First-principles data

Calculations on La2Ag4PbGa (No. 166) with PET-OMat-S (machine-learned potential) yield a volume per atom of 23.6 Å³ per atom.
With PBE+U, we obtain for CaV2F8 (No. 139) a volume per atom of 12.4 Å³ per atom.
Calculations on In3Ga2AlN6 (P3m1) with GFN1-xTB (tight binding) yield a volume per atom of 15.0 Å³ per atom.
With non-SCC DFTB (tight binding), we obtain for rutile-type SiO2 (pressure: 2 GPa) a volume per atom of 7.4 Å³ per atom. In the lab, SiO2 (P42/mnm) at ambient pressure shows a volume of 7.77 Å³/atom (diffraction).
With PET-OMAD-S+D3(BJ) (machine-learned potential), we obtain for t-Te (remark: doubtful: this method may have relaxed the cell to another structure than the given one) a volume per atom of 29.7 Å³ per atom. In the lab, Te (P3121) shows a volume of 33.77 Å³/atom (diffraction).
Calculations on B4NPSb2 (No. 160) (pressure: 1 GPa) with DFT (PBEsol) yield a volume per atom of 13.3 Å³ per atom.
Calculations on B1 CrN with DFT (r2SCAN) (remark: not the ground state; doubtful) yield a volume per atom of 9.2 Å³ per atom. Experimentally, it has a volume of 8.92 Å³/atom (diffraction).
With rVV10, we obtain for cubic SrHfO3 (pressure: 4.5 GPa) a volume per atom of 14.0 Å³ per atom.